Calculated properties

According to GW (G0W0 from PBE), BrLi in P6_3mc (on the lattice of LiCl) has a calculated energy gap of 7.99 eV. Experiment gives unstrained BrLi (rock salt, Fm-3m) a band gap of 7.6 eV (mostly low-temperature values).
According to rigid-ion Morse (force field), cubic perovskite O3SrTi (+1.6% biaxial strain in the (110) plane) has a strain energy per atom of 6.583 meV/atom and a mean in-plane normal stress in the tension-positive convention of 5.327 GPa.
According to PET-OMAD-S (machine-learned potential), Cr3N4Ta3W2 in P4mm (-1.2% biaxial strain in the (001) plane) has a volume of 10.9 A^3/atom.
According to DFT-PBE, HgSe2Te4Zn5 in P3m1 has a calculated energy gap of 0.42 eV.
At the DFT (LDA) level, Cd2S8SeTeZn8 in Pm (+1.5% uniaxial strain along [100]) shows a calculated minimum direct band gap of 0.391 eV.
According to DFT (r2SCAN), PbHg3S4 in R3m has a calculated energy gap of 0.54 eV.
According to HSE06@PBE, Li8HfO6 in R-3 (+1% uniaxial strain along [0001]) has a calculated energy gap of 7.16 eV.
At the DFT-PBEsol level, Ba2O6TiZr in P4/mmm (+3% uniaxial strain along [001], other dimensions held) shows a calculated energy gap of 1.76 eV. Experimentally, unstrained Ba2O6TiZr (alloy, Pm-3m) has a band gap of 3.3 eV (diffuse reflectance).
At the MACE-MPA-0 (machine-learned potential) level, WTiO4 in Cmmm (remark: doubtful: it relaxed to a cell whose proportions differ from the given one's by over 8%) shows a volume of 11.6 A^3/atom.
According to PBE+D3(BJ), BiNbSe4 in P2/m has a formation energy from the elements of -0.49 eV atom⁻¹.
According to r2SCAN+D3(BJ), MoS8Ta2W in Pmm2 has a unit-cell parameter a of 3.246 Å, a b lattice parameter of 12.28 Å, a lattice parameter c of 5.627 Å, a mass per unit volume of 6.651 g cm⁻³ and a nearest-neighbor distance averaged over all atoms of 2.432 Å.
According to SevenNet-l3i5 (machine-learned potential), Ni2PdSn in Fm-3m has a volume of 14.2 A^3/atom.